Simulation summary

Compound  Space group  System  Functional  Remark  Computed band gap [eV]  observed
Ba3Ge2Zn4 (110)  C2/m, no. 12  12.4 Å thick  r²SCAN+SOC  -  0.00  -
LaYFe2CGe2  Cm  -  DFT-PBEsol  -  0.00  -
As2GaIn2Sb (10-10)  P-3m1, no. 164  10.2 Å thick  hybrid DFT (HSE06)  -  0.00  -
In2TaTi3 (11-20)  P-3m1, no. 164  9.3 Å thick  HISS  -  0.00  -
Rh5Ru4 (100)  I4/mmm, no. 139  8.0 Å thick  vdW-DF3-opt1  -  0.00  -
AlAs2Ga4P3  R3m, no. 160  -  HISS+SOC  -  2.18  -
RuNbO4  I41md  -  SOGGA  -  0.00  -
AgBiF2S (100)  Cmcm, no. 63  7.6 Å thick  hybrid DFT (HSE06)  doubtful: the cells may differ in a second way, such as a distortion that only some of them made, so their differences needn't come from the stated change  3.94  -
FeNi3Pt3 (11-20)  R3m, no. 160  5.3 Å thick  PBEsol+DMFT  -  0.00  -
BaP3  C2/m  -  hybrid DFT (HSE06)  -  1.23  -
Sb2OSTe  C2/m  -  HSE06+D3(BJ)  -  0.87  -
IrPtRh2 (11-20)  R-3m, no. 166  4.1 Å thick  MS0  -  0.00  -
alpha-SiZr (110)  Pnma, no. 62  9.9 Å thick  DFT-PBEsol  -  0.00  bulk SiZr (B27, Pnma): band gap = 0 eV (metallic, no gap)
Ca3Mg2In2  -  (001) film, about 10 Å thick (on the ordered crystal's own axes), with Li for the outermost Ca  DFT (r2SCAN)  -  0.00  -
Ag4BaCa3F4Se2Te2  I4mm, no. 107  -  HSE12  -  2.13  -
Hf3Co2Cu  P4/mmm  -  hybrid DFT (HSE06)  -  0.00  -
AlHf2Ni2Sb  I-42d, no. 122  -  DSH  -  0.33  -
Mn3N2  -  (101) film, about 11 Å thick, with Cd for the outermost Mn  hybrid DFT (HSE06)  -  0.00  -
In3TiZr4 (100)  I4/mmm, no. 139  8.7 Å thick  hybrid DFT (HSE06)  -  0.00  -
TlCO2H  -  thin (001)-oriented layer, thickness ≈ 9 Å, Se substituted for the outermost O  hybrid DFT (HSE06)  -  2.84  -
AgAl4Cu2  I4mm, no. 107  -  HSEsol  -  0.00  -
CaPRh (100)  I41md, no. 109  8.2 Å thick  r²SCAN+SOC  -  0.00  -
orthorhombic HfMo2O8  -  -  DD-r²SCANH  -  6.00  -
NiPt2 (100)  I4/mmm, no. 139  4.1 Å thick  hybrid DFT (HSE06)  -  0.00  -
Ca5S4Se  C2/m  (110) surface, 7.6 Å film  hybrid DFT (HSE06)  -  2.99  -
Rh5Al  P4/mmm  (110) surface, 7.7 Å film  MS-PBEl  -  0.00  -
B5N4P  Imm2, no. 44  -  hybrid DFT (HSE06)  -  1.42  -
LiO  P-6m2, no. 187  -  hybrid DFT (HSE06)  -  4.10  LiO (P63/mmc): optical gap = 3.0 eV (powder, 295 K, UV/Vis diffuse reflectance)
ordered AlAs0.5Sb0.5 (010)  R-3m, no. 166  7.6 Å thick  BEEF-vdW  -  0.00  -
NiScSn (10-10)  P-62m, no. 189  18.5 Å thick  hybrid DFT (HSE06)  -  0.00  -
HI2K (100)  I4/mcm, no. 140  7.9 Å thick  hybrid DFT (HSE06)  -  5.05  -
Co2FeNi2 (110)  I4mm, no. 107  3.5 Å thick  PBEsol+DMFT  -  0.00  -